DFT results

## Zn2Hg4STe5 in P3m1
PBEsol results
remark: without LO-TO splitting
highest optical phonon frequency at Γ: 297 cm-1

## NaLaHfO4 in P4/nmm, at the lattice parameters of NaLaTiO4
r2SCAN results
remark: without LO-TO splitting
highest optical phonon frequency at Γ: 884 cm-1

## Sc6CuAuIn4 in I4/mmm, +3% biaxial strain in the (001) plane
r2SCAN results
remark: without LO-TO splitting
highest optical phonon frequency at Γ: 236 cm-1

## Zr3ScCd4 in I4mm
MACE-MPA-0 (machine-learned potential) results
remark: without LO-TO splitting
highest optical phonon frequency at Γ: 199 cm-1

## PtCu2Al in P4/mmm
EAM (force field) results
remark: doubtful: it relaxed to a cell whose proportions differ from the given one's by over 8%; without LO-TO splitting
highest optical phonon frequency at Γ: 302 cm-1

## In4AlAs4Sb in R3m, +1.5% shear strain between [1-100] and [11-20]
r2SCAN results
remark: without LO-TO splitting
highest optical phonon frequency at Γ: 357 cm-1

## tungsten trichloride in R-3c
r2SCAN results
remark: doubtful: a missing or small moment may come from starting with too little spin, or none; without LO-TO splitting
highest optical phonon frequency at Γ: 374 cm-1

## LiZnPO4 in I-4
r2SCAN results
remark: without LO-TO splitting
highest optical phonon frequency at Γ: 1025 cm-1

## titanium(IV) selenide in Pbca
PBEsol results
remark: without LO-TO splitting
highest optical phonon frequency at Γ: 284 cm-1

## Ni2Al in Cmc21, at 5 gigapascals
r2SCAN results
remark: without LO-TO splitting
highest optical phonon frequency at Γ: 387 cm-1

## In3AlAs2Sb2 in P3m1
PBEsol results
remark: without LO-TO splitting
highest optical phonon frequency at Γ: 329 cm-1

## rock-salt lead monotelluride in Fm-3m, uniaxially strained by +2.25% along [110], zero transverse strain
r2SCAN results
remark: without LO-TO splitting
highest optical phonon frequency at Γ: 17 cm-1
experiment: unstrained PbTe (Fm-3m): highest zone-centre phonon 31.7 cm⁻¹ (a transverse optical mode, at 300 K)

## RbLiCdO2 in C2/m
PBEsol results
remark: without LO-TO splitting
highest optical phonon frequency at Γ: 498 cm-1

## WMoRhPt in Pmmm
PET-OMAD-S (machine-learned potential) results
remark: without LO-TO splitting
highest optical phonon frequency at Γ: 204 cm-1

## MgCuGaSe3 in Cm
PET-MAD-S 1.6 (machine-learned potential) results
remark: without LO-TO splitting
highest optical phonon frequency at Γ: 300 cm-1

## TiAuIn2 in P4/mmm, -3.6% uniaxial strain along [001], other dimensions held
PET-OMat-S (machine-learned potential) results
remark: without LO-TO splitting
highest optical phonon frequency at Γ: 229 cm-1

## Ta3NbSe8 in R-3m
rVV10 results
remark: without LO-TO splitting
highest optical phonon frequency at Γ: 267 cm-1

## Ba4Mn4Sn3Ge in I4mm
PBEsol results
remark: not the ground state; without LO-TO splitting
highest optical phonon frequency at Γ: 209 cm-1

## AgZnIn in F-43m
HSE06 results
remark: without LO-TO splitting
highest optical phonon frequency at Γ: 145 cm-1

## Co2SbAsS2 in P21, uniaxially strained by +3% along [001], zero transverse strain
HSE06 results
remark: without LO-TO splitting
highest optical phonon frequency at Γ: 392 cm-1

## BeZn5SSe5 in Pm
MACE-MPA-0+D3(BJ) (machine-learned potential) results
remark: without LO-TO splitting
highest optical phonon frequency at Γ: 484 cm-1

## Cs2LiRhCl6 in P-3m1
optB88-vdW results
remark: without LO-TO splitting
highest optical phonon frequency at Γ: 350 cm-1

## CdO in P3m1
r2SCAN results
remark: without LO-TO splitting
highest optical phonon frequency at Γ: 460 cm-1
experiment: CdO (rocksalt, Fm-3m): highest zone-centre phonon 262 cm⁻¹ (infrared measurements)

## Hf2PtS6 in P-3m1
rVV10 results
remark: without LO-TO splitting
highest optical phonon frequency at Γ: 323 cm-1